Computed values

DFT (PBEsol) predicts that TiSiO4 (P2) has an a-axis length of 5.817 Å, a unit-cell parameter b of 5.332 Å, a c-axis length of 9.231 Å, a calculated density of 2.435 g/cm^3, a mean distance to the closest neighbouring atom of 1.674 Å and a lattice angle β of the conventional cell of 90.14 °.
AM05 gives Ga2In4As3Sb3 (Amm2) (at 3 gigapascals) a DOS near E_F (about ±0.4 eV) of 0.301 states/eV per atom.
GFN1-xTB (tight binding) gives PbSi5N8 (Pm) (remark: without LO-TO splitting) a highest Γ-point phonon frequency of 968 cm⁻¹.
DFT (PBEsol) predicts that Ga2In3P2As3 (R3m) ((0001) biaxial strain, ε = -0.5%) has a calculated energy gap of 0.00 eV.
PET-OMAD-S (machine-learned potential) gives W7Na (P-4m2) ((110) biaxial strain, ε = -3%) a ΔE vs. the undeformed cell of 32.84 meV per atom and a mean in-plane stress σ_∥ (positive = tensile) of -11.60 GPa.
DFT (PBEsol) predicts that a 2D sheet of NbCrSe4 has a DOS near E_F (about ±0.2 eV) of 0.444 states/eV per atom, a spin polarisation near the Fermi level of 10.18 % and a largest local spin magnetic moment μ_spin of 2.265 μB.
DFT (PBE) predicts that Ti4AlN5 (R-3m) has a calculated density of 5.096 g/cm^3, a mean distance to the closest neighbouring atom of 2.085 Å, an a-axis length of 2.978 Å, a c-axis length of 36.73 Å and an average distance from the Ti site to its 6 nearest neighbors of 2.124 Å.
GFN1-xTB (tight binding) predicts that Al2In3P5 (R3m) has an elastic stiffness constant C44 of 24.88 GPa, a ν (Hill average) of 0.318, a Vickers hardness (empirical model) of 4.245 GPa, a polycrystalline longitudinal elastic wave velocity v_l of 5.276 km/s, a speed of sound (shear waves, polycrystal) of 2.726 km/s and a Debye temperature derived from elastic moduli of 313.7 K.
GLLB-SC gives Zn2Pb2S3Se (P3m1) an effective mass of electrons of 0.79 m0.
r2SCAN meta-GGA predicts that Hf4TiN5 (I4/mmm) (remark: doubtful: it includes the strain energy of another functional's geometry) has a heat of formation of -1.97 eV per atom.
LDA (VWN) predicts that PtVTe4 (P2/m) ((100) biaxial strain, ε = +3%) has a net magnetization of 0.27 μB/atom.
DFT (PBE) gives Sn3SiGe2 (Imm2) ((001) biaxial strain, ε = +1%) (remark: doubtful) a DOS near E_F (about ±0.2 eV) of 0.110 states/eV per atom.
DFT (PBE) predicts that YScO3 (R-3c) (at 5 gigapascals) has an effective mass of electrons of 0.69 m0.
HSE06@PBE gives zincblende GaN (uniaxial [111] strain of +3%, laterally clamped) a calculated direct gap E_g,dir of 2.442 eV. In the lab, unstrained GaN (zincblende, F-43m) shows a band gap of 3.24 eV (300 K, direct).
DFT (PBE) predicts that CoAl (Pm-3m) (in the unit cell of TiCo) has a DOS near E_F (about ±0.2 eV) of 0.562 states/eV per atom, an average Fermi velocity of 2.438 10⁵ m/s, a Voigt–Reuss–Hill shear modulus of 65.20 GPa, a VRH-averaged elastic modulus E of 158.1 GPa, an elastic stiffness constant C11 of 147.0 GPa and an elastic stiffness constant C12 of 64.12 GPa. Measurements on unstrained CoAl (B2, Pm-3m) find a Young's modulus of 300 GPa (250 K).
DFT (PBEsol) gives B2AlSb3 (P3m1) a calculated energy gap of 0.00 eV.
rev-vdW-DF2 predicts that W3VS2Se6 (Pm) (remark: doubtful) has a DOS near E_F (about ±0.4 eV) of 0.273 states/eV per atom.
LAK gives alpha-WSi2 (-1.2% uniaxial strain parallel to [110]) a DOS near E_F (about ±0.2 eV) of 0.065 states/eV per atom.
revTPSS gives InScB2S6 (R-3) a V/N of 19.4 A^3/atom.
SevenNet-0 (machine-learned potential) gives Au3Bi3In2Sn (P3m1) an incompressibility of 53 GPa.
DFT-LDA predicts that Sn5ZnSe6 (Cmm2) has a DOS near E_F (about ±0.4 eV) of 0.212 states/eV per atom.
GW (G0W0 from PBE) gives GaP a calculated direct gap E_g,dir of 2.673 eV. Experimentally, it has a smallest direct gap of 2.78 eV (298 K, at zone centre).
DFT-LDA predicts that GeSb2Se4 (R-3m) (remark: doubtful: it includes the strain energy of another functional's geometry) has a structural energy difference relative to the I-4m2 form of 74.78 meV per atom.
DFT (PBEsol) gives HfCu3NaSe4 (P-43m) a V/N of 22.9 A^3/atom.
PBE+U predicts that Fe4Mn3BaO12 (C2/m) has a heat of formation of -1.91 eV per atom.
r2SCAN meta-GGA gives ZrPbO3 (P4mm) a calculated density of 7.856 g/cm^3, a mean distance to the closest neighbouring atom of 2.140 Å, an a-axis length of 4.138 Å, a c-axis length of 4.277 Å and a shortest Pb–X distance (X any atom) of 2.557 Å. When ZrPbO3 (Pbam) is measured, the density is 8.3 g/cm³.
DFT (PBE) gives NbKO2S (P4mm) an incompressibility of 64 GPa.
GW (G0W0 from PBE) gives BN (Fm-3m) a calculated energy gap of 1.46 eV. In experiments on BN (hexagonal, P63/mmc), the band gap is 6.4 eV (approximate).
DFT (PBE) gives WSbO5 (Pnma) (remark: doubtful: it includes the strain energy of another functional's geometry) a heat of formation of -1.53 eV per atom.
HSE03 predicts that Ga4PAs3 (R3m) (-4.5% uniaxial strain parallel to [0001]) has a calculated energy gap of 0.84 eV. Measurements on Ga4PAs3 (alloy, F-43m) find a band gap of 1.72 eV (film, photoluminescence).
PBE+U+D3(BJ) gives Zr3TiS8 (Pmm2) (remark: doubtful: it relaxed to a cell whose proportions differ from the given one's by over 8%) a V/N of 22.4 A^3/atom.
DFT (PBEsol) predicts that Sn3CaSr2O9 (P4/mmm) (at 4.5 gigapascals) has an effective mass of electrons of 0.22 m0.